DFT results

Ta$_4$MoC$_4$ in I4/m, No. 87; PET-MAD-S 1.6 (machine-learned potential) (remark: without LO-TO splitting); highest optical phonon frequency at Γ 662 cm^-1
RuSn2 in I4/mcm; r2SCAN meta-GGA; ρ$_{calc}$ 9.574 g/cm^3; average nearest-neighbor distance 2.789 angstrom; lattice parameter a 6.380 angstrom; c-axis length 5.770 angstrom; mean distance between the ruthenium site and the 10 closest atoms 2.808 angstrom; vs lab value: a = 6.389, c = 5.693 Å (diffraction)
W$_5$Ag in Cmmm, No. 65, (001) in-plane biaxial strain of +2%, no out-of-plane cell relaxation; EAM (force field); softest optical mode frequency at q = 0 (negative if unstable) 110.0 cm^-1
Rb$_2$SnHg$_2$Te$_4$ in C2/m, No. 12; HSE06 hybrid DFT; calculated lowest direct bandgap 1.299 eV; direction-averaged hole mass m$_h$ (harmonic mean) 0.695 m_e